{"compound": "Ga5(As4O13)(AsO4)3", "space_group": "P3", "method": "r2SCAN", "cell volume per atom [A^3/atom]": 13.1}
{"compound": "ScCo3B2", "space_group": "P6/mmm", "system": "no spin", "observed": "ScCo3B2 (P6/mmm): volume = 10.23 Å³/atom (diffraction)", "method": "r2SCAN", "cell volume per atom [A^3/atom]": 10.0}
{"compound": "PrZnAsO", "space_group": "P4/nmm", "method": "r2SCAN", "remark": "4f moments left out", "magnetic moment [Bohr magnetons per atom]": 0.00}
{"compound": "Mg₁₂Zn₃TcTe₁₆", "space_group": "I4̄3m", "method": "r2SCAN+rVV10", "cell volume per atom [A^3/atom]": 32.4}
{"compound": "YBi₁₅O₂₄", "space_group": "Pm", "method": "r2SCAN", "density ρ [g/cm³]": 8.78, "energy above the lowest-energy combination of other phases [meV/atom]": 34, "cohesive energy (E_coh) [eV per atom]": 4.08}
{"compound": "indium orthovanadate-III", "observed": "InVO4 (phase not stated): density = 4.61 g/cm³ (crystalline phase)", "method": "r2SCAN+U", "density ρ [g/cm³]": 4.69, "energy above the lowest-energy combination of other phases [meV/atom]": -44}
{"compound": "α-PbO2-type tin(IV) oxide", "observed": "SnO2 (P42/mnm): formation enthalpy = -570 kJ/mol, or -1.97 eV/atom", "method": "r2SCAN", "heat of formation [eV per atom]": -1.85}
{"compound": "Ca₄Ni₄CrO₃(PO₄)(P₂O₇)₃", "space_group": "P1", "method": "r2SCAN+U", "remark": "the magnetic order is undecided", "magnetic moment [Bohr magnetons per atom]": 0.07}
{"compound": "Bi3Sb2Te2", "space_group": "C2/m", "method": "r2SCAN+rVV10", "cell volume per atom [A^3/atom]": 34.8}
{"compound": "SiAs2", "space_group": "Pnma", "system": "interstitial H", "method": "the study of a defect (r2SCAN+rVV10, against HSE06's band edges)", "defect formation energy E_f (EF at midgap, most favorable chemical potentials) [eV]": 1.53}
{"compound": "CoIr₂Te₃I₃", "space_group": "P4₂/mmc", "method": "r2SCAN", "density ρ [g/cm³]": 7.69, "energy above the lowest-energy combination of other phases [meV/atom]": 104, "cohesive energy (E_coh) [eV per atom]": 3.49}
{"compound": "K₂MnBAsO₆", "space_group": "P2₁", "method": "r2SCAN+U", "magnetic moment [Bohr magnetons per atom]": 0.00}
{"compound": "Ba₆Zn₆Ge₆O₂₃(O₂)", "space_group": "P1", "method": "HSE06", "theoretical Eg [eV]": 4.69}
{"compound": "BaNiC2", "space_group": "P4/mmm", "method": "r2SCAN+rVV10", "density ρ [g/cm³]": 4.37, "energy above the lowest-energy combination of other phases [meV/atom]": 67, "cohesive energy (E_coh) [eV per atom]": 5.73, "total DOS at the Fermi energy [per eV per atom]": 0.13}
{"compound": "CuTiS₂", "space_group": "R3m", "method": "r2SCANh", "cell volume per atom [A^3/atom]": 17.1}
{"compound": "(100) CsBa₃Mg₇Al₉N₁₆ surface", "space_group": "P1", "method": "r2SCAN", "remark": "may be polar", "γ_surf [J/m²]": 1.39}
{"compound": "W3Te4", "space_group": "R-3", "method": "r2SCAN+rVV10", "heat of formation [eV per atom]": -0.06}
{"compound": "K₄Mn₁₅Se₂₁", "space_group": "C2/m", "method": "r2SCAN", "remark": "the magnetic order is undecided", "magnetic moment [Bohr magnetons per atom]": 1.68}
{"compound": "MgAlSbTe", "space_group": "Pca2₁", "method": "r2SCAN+rVV10", "heat of formation [eV per atom]": -0.58}
{"compound": "(101) SrMgO₂ surface", "space_group": "Pnma", "method": "r2SCAN", "ionization energy [eV]": 4.04}
{"compound": "Ru2GaGe", "space_group": "Fm-3m", "method": "r2SCAN", "density ρ [g/cm³]": 10.60, "energy above the lowest-energy combination of other phases [meV/atom]": 1, "cohesive energy (E_coh) [eV per atom]": 5.12, "total DOS at the Fermi energy [per eV per atom]": 0.48}
{"compound": "Pd₃As", "space_group": "I4̄", "system": "element: H", "method": "HSE06", "average binding energy per H atom in the voids [eV]": 0.27, "ΔV/V0 on H insertion [%]": 1.3, "theoretical band gap after filling with hydrogen [eV]": 0.00}
{"compound": "Pd₉Te₈", "space_group": "Fm3̄m", "method": "r2SCAN", "shear modulus G [GPa]": 16, "modulus of elasticity [GPa]": 45}
{"compound": "MnIn₁₄GeTe₈Se₁₆", "space_group": "Cm", "method": "r2SCAN+rVV10", "remark": "the magnetic order is undecided", "magnetic moment [Bohr magnetons per atom]": 0.12}